Calculated properties

Compound	Space group	Case	Theory	Remark	net magnetic moment μ [μ_B/atom]	experimental value
orthorhombic CoRu	No. 63	(0 0 1) face, t_film = 7.8 Å	DFT-PBEsol	-	0.57	-
rhombohedral PtPd₂Ni	No. 160	-	DFT (r2SCAN)	doubtful	0.41	-
Co2Ni2GeSi3	Amm2	-	LAK	-	0.14	-
CsRbKCrF6	F-43m	-	hybrid DFT (HSE06)	-	0.30	-
NiFe	R-3m	-	DFT (r2SCAN)	-	1.74	Fe0.5Ni0.5 (alloy, Fm-3m): saturation moment per atom = 1.65 μB (magnetisation)
L10 CoPt	P4/mmm	(110) surface, 7.5 Å film	DFT-PBE	-	1.16	-
orthorhombic FeNi₃B₄	No. 38	(0 1 0) face, t_film = 5.7 Å	DFT (r2SCAN)	-	0.23	-
L12 VPt₃	-	(1 1 1) face, t_film = 6.8 Å	LDA (VWN)	-	0.22	-
orthorhombic Cu₄Mn₂SnPtS₈	No. 38	-	DFT-PBE	-	0.41	-
tetragonal BaSrRuSnO₆	No. 82	-	hybrid DFT (HSE06)	-	0.20	-
tetragonal CoNi₄Al₅	No. 83	(1 1 0) face, t_film = 9.1 Å	DFT-PBE	-	0.01	-
Sn2RhVTe6	-	sheet	hybrid DFT (HSE06)	-	0.20	-
rhombohedral CoCu	No. 166	(11-20) face, t_film = 6.1 Å	DFT-PBEsol	-	0.84	-
tetragonal TiTaO₄	No. 109	-	r2SCAN+rVV10	-	0.17	-
NiAs-type CrSb	P63/mmc	(10-10) surface, 3.5 Å film	DFT-PBE	-	1.57	-
tetragonal Fe₄PbAs	No. 99	-	DFT-PBE	-	1.57	-